First-principles data

Q: What does DFT-PBEsol give for ZnBa2SeO6 (space group Fm-3m) (under biaxial strain of +2.4% in the (001) plane) (remark: without LO-TO splitting)?
A: The highest zone-center phonon is 617 cm-1.

Task: estimate the DFT (r2SCAN) result for HgCd3S4 (space group R3m) (on the lattice of HgZn3S4) (remark: without LO-TO splitting).
Answer: highest zone-center phonon 389 cm-1

Q: What does DFT-PBEsol give for Cu3AlNi2 (space group P3m1) (remark: without LO-TO splitting)?
A: The highest zone-center phonon is 365 cm-1.

Q: What does hybrid DFT (HSE06) give for Pd2WTi3 (space group Cmmm) (at 1.5 GPa) (remark: without LO-TO splitting)?
A: The highest zone-center phonon is 271 cm-1.

As measured, TiBaO3 (R3m) at ambient pressure has a highest zone-centre phonon of 522 cm⁻¹ (single crystal, Raman scattering).
Task: estimate the PET-OMAD-S (machine-learned potential) result for rhombohedral TiBaO3 (at 8 GPa) (remark: without LO-TO splitting).
Answer: highest zone-center phonon 491 cm-1

Q: What does DFT-PBEsol give for GaAuLaMg (space group F-43m) (remark: without LO-TO splitting)?
A: The highest zone-center phonon is 187 cm-1.

Task: estimate the HISS result for In2ScYN4 (space group P4mm) (under biaxial strain of +1% in the (001) plane) (remark: without LO-TO splitting).
Answer: highest zone-center phonon 680 cm-1

In the lab, AgCl (Fm-3m) shows a highest zone-centre phonon of 105 cm⁻¹ (290 K, far-infrared reflection).
Q: What does DFT (r2SCAN) give for AgCl (space group P6_3/mmc) (remark: without LO-TO splitting)?
A: The highest zone-center phonon is 228 cm-1.

Q: What does SevenNet-l3i5 (machine-learned potential) give for Nb8Al (space group Fmmm) (remark: without LO-TO splitting)?
A: The highest zone-center phonon is 321 cm-1.

Task: estimate the DFT (LDA) result for Te2Se (space group P6_3mc) (remark: without LO-TO splitting).
Answer: highest zone-center phonon 197 cm-1

Q: What does PET-OMat-S (machine-learned potential) give for AgAuZr2 (space group Cmmm) (remark: without LO-TO splitting)?
A: The highest zone-center phonon is 197 cm-1.

Task: estimate the hybrid DFT (HSE06) result for MnFeInGa (space group Pmmm) (-3% biaxial strain in the (010) plane) (remark: without LO-TO splitting).
Answer: highest zone-center phonon 231 cm-1

Q: What does DFT (r2SCAN) give for VW3CN (space group Imm2) (under biaxial strain of +1.5% in the (010) plane) (remark: without LO-TO splitting)?
A: The highest zone-center phonon is 698 cm-1.

Q: What does DFT (r2SCAN) give for AuRbCsSb (space group P2_1/m) (remark: without LO-TO splitting)?
A: The highest zone-center phonon is 174 cm-1.

Q: What does MACE-MPA-0 (machine-learned potential) give for NiPt2Fe (space group P4/mmm) (remark: without LO-TO splitting)?
A: The highest zone-center phonon is 207 cm-1.

Q: What does DFT-PBEsol give for Sn2CuAuPd (space group P3m1) (remark: without LO-TO splitting)?
A: The highest zone-center phonon is 202 cm-1.